Computed values

Formula, Symmetry, Case, Functional, Remark, Result, measured
PbMoO5, Amm2, -, PBE, -, V/N 16.1 Å^3/atom, -
MgPb5Se3Te3, P3m1, -, PBE+D3(BJ), -, formation energy per atom -0.39 eV atom⁻¹, -
Ti6GaSn, P-6m2, -, PET-OMat-S (machine-learned potential), -, V/N 17.3 Å^3/atom, -
MgSnGe2As4, Cm, -, r2SCAN, -, avg. 1NN shell distance (As site) 2.587 angstrom, -
BiCl3 (bismuth trichloride), -, two-dimensional (2D) nanosheet, GLLB-SC, -, conduction-band effective mass 0.85 m₀, -
AlB2-type TiB2, P6/mmm, -, SevenNet-0 (machine-learned potential), -, VRH shear modulus G 138.3 GPa; aggregate Young's modulus Y (VRH) 351.7 GPa; C11 464.2 GPa; C12 210.3 GPa; C13 151.2 GPa; C33 382.3 GPa, "shear modulus = 238 GPa (typical polycrystalline ceramic, density 4.48 g/cm3), Young's modulus = 540 GPa (C32 hexagonal), C11 = 690 GPa (hexagonal, single crystal, 298 K), C12 = 48.98 GPa (single crystal, 300 K), C13 = 101 GPa (hexagonal), C33 = 440 GPa (hexagonal, single crystal, 298 K)"
Sc3AlN4, Pm, on the lattice of In3AlN4, HSE03, -, calculated band gap 3.90 eV, -
HfZrN2, Pmmn, -, PBE, -, DOS near EF (about ±0.2 eV) 0.269 states/eV per atom, -
WMoSi4, P2, -, PET-OMat-S+D3(BJ) (machine-learned potential), -, lowest zone-center optical phonon frequency (negative if imaginary) 129.3 cm-1, -
Cs2RbNi2F9, P63/mmc, -, r2SCAN, -, net magnetization 0.14 μB/atom, -
ZrSnS3Se, P3m1, -0.75% biaxial strain in the (0001) plane, r2SCAN+D3(BJ), -, hole conductivity effective mass (directional harmonic mean) 0.334 m₀; strain energy 1.365 meV/atom; mean in-plane normal stress in the tension-positive convention -1.197 GPa, -
AgScF4, R-3m, -, HSE06, -, calculated lowest direct bandgap 4.569 eV, -
MgZnO2, P3m1, at 2.5 GPa, PBEsol, -, V/N 11.6 Å^3/atom, -
K3RbF4, Cmmm, -, PET-MAD-S 1.6 (machine-learned potential), -, lowest zone-center optical phonon frequency (negative if imaginary) 79.96 cm-1, -
GaAl2, P-3m1, -1.2% biaxial strain in the (0001) plane, BLYP, -, DOS near EF (about ±0.2 eV) 0.406 states/eV per atom; average band velocity magnitude at EF 13.13 10⁵ m/s; strain energy 2.269 meV/atom, -
ZrSnSe2Te2, -, "two-dimensional (2D) nanosheet, +3% biaxial strain in its plane", r2SCAN, doubtful, electron work function 5.81 eV, -
Zn6S2SeTe3, Cm, -, LDA, -, formation energy per atom -0.56 eV atom⁻¹, -
SnPt3SSe7, P3m1, +1.6% biaxial strain in the (0001) plane, PBE+D3(BJ), -, a-axis lattice constant 3.831 angstrom; unit-cell parameter c 19.83 angstrom; theoretical density 8.491 g/cm3; mean nearest-neighbour (NN) spacing 2.571 angstrom; minimum first-shell distance around Se 2.536 angstrom; longest Se–neighbour distance in the first coordination sphere 2.727 angstrom, -
Ge3SiO8, R-3, -, PBE+D3(BJ), -, conduction-band effective mass 0.21 m₀, -
In3GaSe4, I-42m, -1.5% uniaxial strain along [001], r2SCAN, -, V/N 27.1 Å^3/atom, -
body-centered cubic potassium metal, -, -, LDA, -, bulk modulus B0 4 GPa, "bulk modulus = 3.2 GPa (bcc, 298 K)"
SrMgFeH6, F-43m, -, PBEsol, doubtful, lowest zone-center optical phonon frequency (negative if imaginary) 142.9 cm-1, -
Mo3CrN4, P-3m1, +1.6% uniaxial strain along [1-100], PBE+rVV10L, -, calculated band gap 0.00 eV, -
WMo2N3, C2/m, -, r2SCAN, -, a-axis lattice constant 12.46 angstrom; b lattice parameter 2.846 angstrom; unit-cell parameter c 7.558 angstrom; theoretical density 11.51 g/cm3; mean nearest-neighbour (NN) spacing 2.168 angstrom; conventional unit cell angle β 115.9 deg, -